At the PBE+U level, Cd substituting for Bi (site 2 of 2) in Bi2FeAlO6 (R3) (1 in 6) shows a net spin magnetic moment per cell of 14 μ_B and a largest single-site spin moment (m_max) of 3.849 μ_B. At the DFT-PBEsol level, NiFe(001) (C2/m) (8.5 Å film) shows a total magnetic moment per atom of 1.7 μ_B/atom. At the MACE-MPA-0 (machine-learned potential) level, B2 ruthenium aluminide (Pm3̄m) shows a cell volume per atom of 14 Å^3/atom. Measurements on it find a volume of 13.39 Å³/atom (diffraction). According to DFT (LDA), diplatinum silicide(101̄0) (P6̄2m) (22.5 Å film) has a vacuum work function of 5.2 eV. Experimentally, Pt2Si (I4/mmm) has a work function of 5.6 eV (approximate mid-value of reported values). At the DFT (LDA) level, the point defect Si_{In} in indium(III) phosphide (1 in 16) shows an a-axis lattice constant of 5.808 angstrom, a ⟨d_NN⟩ (dopant site, 4-fold coordination) of 2.295 angstrom and a relative variation of the volume per atom of -1.323 %. According to DFT-PBE, ditungsten boride (I4/mcm) has an a-axis lattice constant of 5.581 angstrom, a unit-cell parameter c of 4.782 angstrom, a calculated density of 16.88 g/cm3, an average nearest-neighbor distance of 2.391 angstrom and a minimum interatomic distance of 2.391 angstrom. As measured, it has a = 5.564, c = 4.74 Å (γ, tetragonal) and a density of 17.09 g/cm³. At the BLYP+D3 level, InGaAlP₃(010) (Imm2) (5.9 Å film) shows a calculated direct gap E_g,dir of 0.842 eV. According to PET-OMAD-S (machine-learned potential), fluorite-type platinum dialuminide(111) (Fm3̄m) (13.6 Å film) has a γ_surf of 1.2 J/m^2. According to DFT (LDA), SnSeS(110) (Imma) (10.6 Å film) has an electron affinity of 5.5 eV. According to DFT-PBE, the point defect Zr_{Y} (site 1 of 2) in YGaAlN₃ (Cm) (16.7% Zr) has a calculated largest gap near E_F of 2.131 eV and a calculated ε(lowest unoccupied) − ε(highest occupied) of 0.000 eV. At the rSCAN level, the point defect Pb_{In} (site 1 of 5) in In₅AlN₆ (P3m1) (1 in 15) (remark: doubtful: it includes the strain energy of another functional's geometry) shows a substitution energy of 2.1 eV. At the DFT-r2SCAN level, Li₂CoTiO₄(010) (C2/m) (5.9 Å film) shows a total magnetic moment per atom of 0.4 μ_B/atom. At the DFT-PBEsol level, cobalt antimony sulfide(001) (P2₁3) (11.5 Å film) shows an average nearest-neighbor distance of 2.284 angstrom, a slab thickness between the outermost nuclei of 10.14 angstrom and a minimum interatomic distance of 2.142 angstrom. At the DFT (LDA) level, ordered Hf₀.₅Zr₀.₅O₂(010) (Pc) (10.0 Å film) shows a calculated band gap of 3.5 eV. At the DFT-r2SCAN level, the (11-20) surface of BeZn2SSe2 (P3m1) (3.8 Å film) shows a γ_surf of 0.3 J/m^2. According to DFT-r2SCAN, SnGeSiN₄ (Pm) has an a-axis lattice constant of 8.132 angstrom, a b-axis length of 3.120 angstrom and a unit-cell parameter c of 8.201 angstrom. According to DFT-PBE, GdEuO₂(112̄0) (R3m) (7.7 Å film) has a total magnetic moment per atom of 3.5 μ_B/atom. At the DFT-r2SCAN level, a 2D sheet of TiSnS₄ (P2/m) (1 layer) shows an ionization potential of 6.7 eV. At the DFT (LDA) level, silicon(111) (15.7 Å film, hydrogen-capped) shows an electron affinity of 4.0 eV. At the DFT-PBEsol level, elemental mercury (P6₃/mmc) shows a cell volume per atom of 24 Å^3/atom. Measurements on Hg (P21/c) find a volume of 45.13 Å³/atom (diffraction). At the DFT-r2SCAN level, a 2D sheet of Hf₂ZrSeS₅ shows an ionization potential of 6.5 eV. According to DFT-PBEsol, RbHg₂ (Imma) has a calculated band gap of 0.0 eV. At the DFT-PBEsol level, the point defect Sn_{Ti} (site 2 of 2) in ordered Zr₀.₂Ti₀.₈N (C2/m) (1 in 12) shows a substitution energy of 6.4 eV. According to DFT-PBEsol, dititanium carbide(001) (Fd3̄m) (4.3 Å film) has a γ_surf of 2.1 J/m^2.